{"compound": "MgNb3", "space_group": "Pm-3n", "method": "PBE", "DOS within ~0.2 eV of E_F [states/eV per atom]": 1.503}
{"compound": "zinc-blende CdS", "space_group": "F-43m", "method": "r²SCAN", "elastic tensor component C44 [GPa]": 25.79}
{"compound": "AsB3O6", "space_group": "C2", "system": "uniaxial strain ∥ [001]: +2%", "method": "PBEsol", "orientationally averaged effective hole mass (harmonic average) [m_0]": 2.476, "strain energy per atom [meV/atom]": 1.802, "uniaxial stress σ (positive in tension) [GPa]": 3.053}
{"compound": "CoPt2NiSi4", "space_group": "Pm", "system": "+2.25% [001]/[010] shear strain", "method": "MACE-MPA-0 (machine-learned potential)", "strain energy per atom [meV/atom]": 2.043, "shear component of the stress tensor [GPa]": 2.143}
{"compound": "rock salt scandium nitride", "experimental value": "volume = 11.39 Å³/atom (diffraction)", "method": "PW91", "atomic volume [A^3/atom]": 11.5}
{"compound": "ordered CdS0.5Te0.5", "space_group": "P3m1", "method": "PBEsol", "unit cell dimension a [angstrom]": 4.346, "c-axis lattice parameter [angstrom]": 7.142, "ρ [g/cm³]": 5.465, "mean nearest-neighbour (NN) spacing [angstrom]": 2.596, "min. Te–1NN distance [angstrom]": 2.754, "longest Te–X distance (X = first-shell neighbor) [angstrom]": 2.813}
{"compound": "Zr3Si3N8", "space_group": "Pm", "method": "PET-OMat-S (machine-learned potential)", "enthalpy of formation [eV per atom]": -1.07}
{"compound": "MoReS3Te", "space_group": "P3m1", "method": "PBE+D3(BJ)", "atomic volume [A^3/atom]": 18.5}
{"compound": "Zr3Ge2SiN8", "space_group": "Pm", "method": "AM05", "remark": "doubtful", "m_e* [m_0]": 0.52}
{"compound": "Li8ZrO6", "space_group": "R-3", "system": "+5.4% [11-20]/[1-100] shear strain", "method": "SevenNet-l3i5+D3(BJ) (machine-learned potential)", "strain energy per atom [meV/atom]": 4.562, "shear component of the stress tensor [GPa]": 3.052}
{"compound": "Au2Zr2MnF14", "space_group": "C2/m", "method": "PBE+U", "enthalpy of formation [eV per atom]": -3.00}
{"compound": "Sb", "space_group": "Pm-3m", "experimental value": "Sb (R-3m): bulk modulus = 38.3 GPa (measurement temperature between 1 and 300 K)", "method": "PET-OMAD-S (machine-learned potential)", "compression modulus [GPa]": 62}
{"compound": "NaH6SeO6F", "space_group": "R3", "system": "using the NaH6TeO6F cell parameters", "method": "HSEsol", "calculated band-gap energy [eV]": 4.99}
{"compound": "Ge3S4Se2", "space_group": "P-3m1", "method": "PBE", "remark": "doubtful: it includes the strain energy of another functional's geometry", "enthalpy of formation [eV per atom]": -0.14}
{"compound": "WVN2", "space_group": "P6_3/mmc", "system": "uniaxial strain ∥ [11-20]: +2.4%", "method": "PBE", "average transverse strain [%]": -0.445}
{"compound": "rutile (titanium dioxide)", "system": "uniaxial strain ∥ [001]: +3%", "method": "PBEsol", "average transverse strain [%]": -1.018}
{"compound": "ordered Hf0.4Zr0.6C", "space_group": "R-3m", "system": "uniaxial strain ∥ [1-100]: -0.5%", "method": "PBEsol", "unit cell dimension a [angstrom]": 3.273, "c-axis lattice parameter [angstrom]": 40.27, "ρ [g/cm³]": 9.182, "mean nearest-neighbour (NN) spacing [angstrom]": 2.312, "min. C–1NN distance [angstrom]": 2.303, "longest C–X distance (X = first-shell neighbor) [angstrom]": 2.332}
{"compound": "ordered Sn0.3Ge0.6Si0.1", "space_group": "R3m", "method": "PBEsol", "atomic volume [A^3/atom]": 26.0}
{"compound": "InGa3O6", "space_group": "R32", "method": "SevenNet-l3i5 (machine-learned potential)", "enthalpy of formation [eV per atom]": -1.73}
{"compound": "FeF2 (iron(II) fluoride)", "space_group": "P4_2/mnm", "method": "HSEsol", "calculated band-gap energy [eV]": 3.52}
{"compound": "AlAs (aluminum arsenide)", "system": "uniaxial strain ∥ [111]: -1%", "experimental value": "unstrained AlAs (F-43m): volume = 22.67 Å³/atom (diffraction)", "method": "MACE-MPA-0 (machine-learned potential)", "atomic volume [A^3/atom]": 23.3}
{"compound": "NiCo2Si2", "space_group": "P3m1", "system": "using the NiCo2Ge2 cell parameters", "method": "LDA", "DOS within ~0.2 eV of E_F [states/eV per atom]": 0.805}
{"compound": "Ru5Co", "space_group": "P-3m1", "method": "r²SCAN", "net magnetization [μB/atom]": 0.27}
{"compound": "ordered HfSn0.5Si0.5O4", "space_group": "I-4m2", "system": "+4.5% isotropic strain within the (100) plane", "method": "r²SCAN", "lowest optical-branch frequency at the BZ center (negative for an imaginary mode) [cm⁻¹]": -35.30, "⟨ε_∞⟩": 4.057, "static refractive index n(0) averaged over directions": 2.014}